Calculated properties

Ag2CdS2Se2Si in C2, no. 5 (-0.8% isotropic strain within the (001) plane) was studied in PBEsol, where its computed band gap equals 0.65 eV. Cr2LuO8Y in I-4m2, no. 119 (spin-paired calculation) was studied in PBEsol, where its computed band gap equals 0.00 eV. Within r2SCAN+D3(BJ), ordered GaTe0.5Se0.5 in P-3m1, no. 164 is found to have a computed band gap of 0.95 eV. In the lab, GaTe0.5Se0.5 (alloy, monoclinic, C2/m) shows a band gap of 1.8 eV (nanostructure, photoluminescence). Within HSE06+D3, C10H4O2Se4 in P-1, no. 2 is found to have a computed band gap of 1.55 eV. Within r2SCAN, Br4Cs2Pb in C2/m, no. 12 (using the Rb2PbBr4 cell parameters) (remark: doubtful: it relaxed to a cell whose proportions differ from the given one's by over 8%) is found to have a computed band gap of 3.26 eV. Within HSE06+D3, Ga2Te5 in Cmc21 (-0.8% uniaxial strain along [100]) is found to have a computed band gap of 1.34 eV. Experiment gives Ga2Te5 (I4/m) a smallest direct gap of 1.36 eV (film, optical absorption corrected for scattering). Within PBEsol, Fe9Hf2Sc in R-3m, no. 166 (-1.5% uniaxial strain parallel to [0001]) is found to have a computed band gap of 0.00 eV. C32H30O8S2 in P-1 (at 1 GPa) was studied in LDA, where its computed band gap equals 0.67 eV. AlBiS in C2/m, no. 12 (using the InBiS cell parameters) was studied in HSE06+D3(BJ), where its computed band gap equals 1.40 eV. elemental nitrogen (N) in R-3c, no. 167 (external pressure of 0.5 GPa) was studied in GW (G₀W₀@HSE06) (remark: doubtful: the pseudopotential, basis or grid may have caused an error), where its computed band gap equals 13.62 eV. In experiments on N2 (Pa-3), the optical gap is 8.5 eV (film, 6 K, VUV absorption). Within AM05, Ni2O7Y2 in Fd-3m, no. 227 is found to have a computed band gap of 0.26 eV. Within r2SCAN, CoHgTi4 in P4/mmm, no. 123 is found to have a computed band gap of 0.00 eV. V2W4C3N3 in P3m1 was studied in r2SCAN+D3(BJ)-ATM+SOC, where its computed band gap equals 0.00 eV. Within HSE06@PBE, zinc-blende AlAs in F-43m is found to have a computed band gap of 2.09 eV. Measurements on AlAs (F-43m) find a band gap of 2.2 eV (298 K). AlSnTa4 in I422, no. 97 was studied in HSE06, where its computed band gap equals 0.00 eV. C6H14O5 in C2, no. 5 (external pressure of 3 GPa) was studied in DD-r2SCANH, where its computed band gap equals 9.88 eV. Ti2Co4AlCu in P4/mmm (at 10 GPa) was studied in PBEsol+DMFT, where its computed band gap equals 0.00 eV. BrI2 in C2, no. 5 (-1% uniaxial strain parallel to [100]) was studied in evGW0@r2SCAN (remark: doubtful: the step to a band edge, which was taken from another method's bands, may not hold here), where its computed band gap equals 2.78 eV. Within HSE06, Au4Cd3Sc2 in P-3m1, no. 164 is found to have a computed band gap of 0.00 eV. Within LDA, Al3Mo4Nb in P4/mmm, no. 123 (-1.5% isotropic strain within the (100) plane) is found to have a computed band gap of 0.00 eV. layered perovskite Sr2MoO4 in I4/mmm (-1% uniaxial strain along [001]) was studied in rMGGAC, where its computed band gap equals 0.00 eV. In experiments on unstrained Sr2MoO4 (I4/mmm), the band gap is 0 eV (a metal, no gap). Ag3InSe2 in R32, no. 155 (using the Ag3AuSe2 cell parameters) was studied in HSE06, where its computed band gap equals 0.00 eV. Within HSE06, CsTe4TlY2 in P-6m2, no. 187 ((0001)-plane biaxial strain: +2.4%, cell clamped out of plane) is found to have a computed band gap of 1.85 eV. Within HSE06, OSb2Yb4 in I4/mmm, no. 139 (using the Yb4As2O cell parameters) (remark: 4f levels left out) is found to have a computed band gap of 0.73 eV. Pb2S3 in P21/c (at 2 GPa) was studied in SG4, where its computed band gap equals 1.03 eV. Within HSE03, NbW2Mo8 in C2/m (-2.4% biaxial strain in the (010) plane) is found to have a computed band gap of 0.00 eV. ordered Ga0.2Al0.8P0.4As0.6 in R3m, no. 160 was studied in PBEsol, where its computed band gap equals 1.13 eV. Within r2SCAN+SOC, CoMo in Pm-3m, no. 221 (remark: not the ground state) is found to have a computed band gap of 0.00 eV. Within HSE06+D3(BJ), C7H5Br2NO2 in P-1, no. 2 (+1.5% uniaxial strain parallel to [001]) is found to have a computed band gap of 3.75 eV. Within evGW@r2SCAN, RbTl3I4 in Cmmm is found to have a computed band gap of 4.38 eV. Within HSE06+D3, skippenite (Bi2Se2Te) in R-3m, no. 166 (+1.2% uniaxial strain parallel to [0001]) is found to have a computed band gap of 1.44 eV. Experiment gives unstrained Bi2Se2Te (alloy, R-3m) a band gap of 0.25 eV (ARPES at 10-80 K). Within rev-vdW-DF2, dimorphite (tetraarsenic trisulfide) (-1% isotropic strain within the (001) plane) is found to have a computed band gap of 1.63 eV.